Formula	Space group	Functional	Result	experiment
FeO	Fm-3m	vdW-DF-cx	spin magnetic moment of Fe 3.27 μB	ordered moment = 4.03 μB (for Fe, for the composition Fe₀.₉₉O, at 8 K, by neutron diffraction, on a powder)
L21 Fe<sub>2</sub>VSn	-	r2SCAN+D3	spin magnetic moment of Fe 2.14 μB; spin magnetic moment of V 0.00 μB	-
filled skutterudite LaFe<sub>4</sub>Sb<sub>12</sub>	-	HSE06	spin magnetic moment of Fe 2.15 μB	-
FeSb2O4	P42/mbc	rVV10	spin magnetic moment of Fe 3.38 μB	ordered moment = 3.8 μB (for Fe, 4.2 K, neutron powder diffraction)
β-NaFeO<sub>2</sub>	-	vdW-DF-cx	spin magnetic moment of Fe 3.20 μB	ordered moment = 4.2 μB (β, for Fe, 290 K)
MgFe2O4	Imma	PBE+U	spin magnetic moment of Fe 3.84 μB	MgFe2O4 (spinel, Fd-3m): ordered moment = 3.89 μB (for Fe, Fe3+ on tetrahedral A site, 14 mol% Mg on A sites, neutron diffraction)
CsCl-type FeAl	-	HSE06	spin magnetic moment of Fe 2.81 μB	ordered moment = 0 μB (for Fe)
chalcopyrite AgFeSe<sub>2</sub>	I-42d	r2SCAN0	spin magnetic moment of Fe 3.86 μB	-